compound	symmetry	system	method	remark	result	lab value
Y2CBr2	R-3m	-	DD-RSH-CAM	-	theoretical E$_g$ (direct) 1.939 eV	-
K$_4$Na$_2$PAs	P$\bar{6}$m2	-	r2SCAN+SOC	-	average volume per atom 31.3 Å^3/atom	-
Lu-Cu-Al compound Lu$_2$CuAl$_3$	P3m1	-	GGA-PBEsol	-	density of electronic states g(E) within roughly 0.2 eV on either side of the Fermi level 0.494 states/eV per atom; Hill shear modulus 52.61 GPa; polycrystalline Young's modulus (Hill) 129.7 GPa; second-order elastic constant C$_{11}$ 167.9 GPa; second-order elastic constant C$_{12}$ 60.63 GPa; second-order elastic constant C$_{13}$ 56.09 GPa	-
HfZrCSi	Pmn2$_1$	-	r²SCAN	doubtful: it includes the strain energy of another functional's geometry	heat of formation -0.53 eV per atom	-
Ti3NbPd8	C2/m	-	GGA-PBEsol	-	density of electronic states g(E) within roughly 0.4 eV on either side of the Fermi level 0.644 states/eV per atom	-
As$_4$Se$_5$	P2$_1$/m	external pressure of 3 GPa	rVV10	-	average volume per atom 25.3 Å^3/atom	-
TiAg3	P63/mmc	+2% biaxial strain in the (0001) plane, other dimensions held	HSE	-	total magnetic moment per atom 0.53 μB per atom	-
SrGeTeO$_6$	P312	-	HSE06+BSE	-	electron–hole binding energy of the lowest direct excitonic state 1.263 eV; excitation energy of the lowest-lying bright excitonic state 4.572 eV; BSE refractive index at 589 nm 1.873	-
Ni-Ag-In compound NiAg$_2$In	I4/mmm	in the unit cell of AuAg$_2$In	r²SCAN	doubtful	Fermi-surface average of v$_F$ 7.714 10⁵ m/s	-
O4PbPt	No. 65	-	HSE	doubtful: it includes the strain energy of another functional's geometry	heat of formation -0.63 eV per atom	-
Pt5SnSb	P4/mmm	-	PET-OMat-S (machine-learned potential)	-	second-order elastic constant C$_{44}$ 46.77 GPa; Voigt-Reuss-Hill Poisson ratio ν$_{VRH}$ 0.365; isotropic aggregate V$_P$ 3.860 km/s; polycrystalline transverse sound velocity 1.778 km/s; Θ$_D$ (elastic) 227.5 K	-
potassium aluminum oxide (KAlO$_2$)	P4$_1$2$_1$2	-	GGA-PBEsol	-	lowest zone-center optical phonon frequency (negative if imaginary) -44.29 1/cm	-
Ge$_5$HfN$_8$	R$\bar{3}$m	-	r²SCAN	doubtful: two programs disagree under PBEsol	lattice contribution to the c-axis thermal conductivity at 300 K 12.50 W m⁻¹ K⁻¹	-
In$_2$AlP$_2$As	I$\bar{4}$m2	-	GGA-PBEsol	doubtful	average high-frequency dielectric constant 11.42; κ$_l$,avg (300 K) 18.80 W m⁻¹ K⁻¹; phonon thermal conductivity perpendicular to the c-axis at 300 K 21.73 W m⁻¹ K⁻¹; average κ$_L$ at 300 K (isotopically pure) 18.83 W m⁻¹ K⁻¹; orientationally averaged refractive index in the long-wavelength limit 3.379	-
sodium lithium silver carbide (NaLi$_2$Ag$_3$C$_6$)	R32	-	GGA-PBEsol	-	static relative permittivity 6.0	-
cadmium tin telluride (Cd$_4$SnTe$_5$)	I4/mmm	-	r2SCAN+SOC	-	density of electronic states g(E) within roughly 0.2 eV on either side of the Fermi level 0.239 states/eV per atom	-
Mg2HfZr3In6	I4mm	-	HSE	-	theoretical bandgap 0.00 eV	-
MgAgGaSe$_2$S	P1	-	r²SCAN	-	heat of formation -0.88 eV per atom	-
bismuth aluminum gallium oxide (Bi$_4$Al$_3$GaO$_{12}$)	P$\bar{1}$	-	DFT-LDA	-	average volume per atom 10.7 Å^3/atom	-
OsN2	Pnnm	-	HSEsol	without LO-TO splitting	highest optical phonon frequency at Γ 986 1/cm	-
In2Ga2N3As	Pmm2	+2.4% biaxial strain in the (010) plane	MS2	-	theoretical bandgap 0.00 eV	-
HgI	I4/mmm	-	rVV10	-	lowest zone-center optical phonon frequency (negative if imaginary) 15.22 1/cm	-
LaLuAg$_2$Cu$_2$Zn$_6$	Imm2	(010) plane strained biaxially by -1.6%	r²SCAN	without LO-TO splitting	highest optical phonon frequency at Γ 250 1/cm	-
iron zinc silicide (Fe$_6$ZnSi)	P4/mmm	-	GGA-PBEsol	-	average volume per atom 11.0 Å^3/atom	-
GaBr$_2$I	P6$_3$/mmc	(11$\bar{2}$0) plane strained biaxially by -0.5%	WC	-	average volume per atom 39.4 Å^3/atom	-
B6AsP3Sb2	P1	-	r²SCAN	doubtful	static relative permittivity 10.2	-
Mo-Au-Zn compound MoAuZn	P4mm	-	GGA-PBEsol	-	average volume per atom 15.2 Å^3/atom	-
ceria (CeO$_2$)	Fm$\bar{3}$m	-	PBEsol+D4	-	lowest zone-center optical phonon frequency (negative if imaginary) 283.8 1/cm; average high-frequency dielectric constant 7.728; orientationally averaged refractive index in the long-wavelength limit 2.780; extraordinary minus ordinary refractive index 0.000	electronic permittivity 5.31 (single crystal, transmissivity and reflectivity), refractive index 2.42 (at 589 nm)
Y4PSb3	Cmmm	-	PET-OMAD-S (machine-learned potential)	-	Hill shear modulus 38.06 GPa; polycrystalline Young's modulus (Hill) 96.31 GPa; Voigt-Reuss-Hill Poisson ratio ν$_{VRH}$ 0.265; isotropic aggregate V$_P$ 4.527 km/s; polycrystalline transverse sound velocity 2.558 km/s; Θ$_D$ (elastic) 282.9 K	-
BaSiF$_6$	R$\bar{3}$m	-	TM	-	average volume per atom 12.8 Å^3/atom	volume 13.08 Å³/atom (diffraction)
strontium calcium telluride (SrCaTe$_2$)	R$\bar{3}$m	-	GGA-PBEsol	-	average volume per atom 33.7 Å^3/atom	-
Cu$_2$GeSeTe$_2$	Cmc2$_1$	-	PET-OMat-S (machine-learned potential)	without LO-TO splitting	highest optical phonon frequency at Γ 212 1/cm	-